Calculated properties

LiHSbNbO6 in R3, rhombohedral was studied in r2SCAN meta-GGA, where its energy of formation equals -1.88 eV per atom.
Pd2NiPtGe4 in Pm was studied in GGA-PBEsol, where its energy of formation equals -0.46 eV per atom.
CsPbI3 (caesium lead triiodide) in Pnma, orthorhombic was studied in PBE+D3(BJ) (remark: doubtful: it includes the strain energy of another functional's geometry), where its energy of formation equals -1.31 eV per atom. As measured, it has a formation enthalpy of -538.9 kJ/mol (solution calorimetry in DMSO).
Mo2Ti3N5 in I4/mmm, tetragonal was studied in GGA-PBEsol, where its energy of formation equals -1.30 eV per atom.
Within GGA-PBEsol, Nb3HfO8 in Immm, orthorhombic is found to have an energy of formation of -2.81 eV per atom.
Within r2SCAN meta-GGA, delafossite AuAlO2 in R-3m, rhombohedral (started as R-3m) (remark: doubtful: it includes the strain energy of another functional's geometry) is found to have an energy of formation of -2.13 eV per atom.
Within MACE-MPA-0 (machine-learned potential), Ta2O5 (ditantalum pentoxide) in Pmmn, orthorhombic (remark: doubtful) is found to have an energy of formation of -3.04 eV per atom. In experiments on Ta2O5 (phase not stated), the formation enthalpy is -2090.9 kJ/mol (298 K).
Within LAK, Mg3Zn5Te8 in Pm, monoclinic (remark: doubtful: it includes the strain energy of another functional's geometry) is found to have an energy of formation of -0.72 eV per atom.
Pb2InNbO6 (PIN) in P4/mmm, tetragonal was studied in DFT-LDA, where its energy of formation equals -2.06 eV per atom.
Within MACE-MPA-0 (machine-learned potential), Ba2OS in R-3m is found to have an energy of formation of -2.25 eV per atom.
Within GGA-PBE, AgNbS3 in R-3, rhombohedral (R3 order with 38% unlike pairs) (remark: doubtful: it includes the strain energy of another functional's geometry) is found to have an energy of formation of -0.50 eV per atom.
Mn2FePd in P4/mmm was studied in SevenNet-l3i5 (machine-learned potential), where its energy of formation equals -0.05 eV per atom.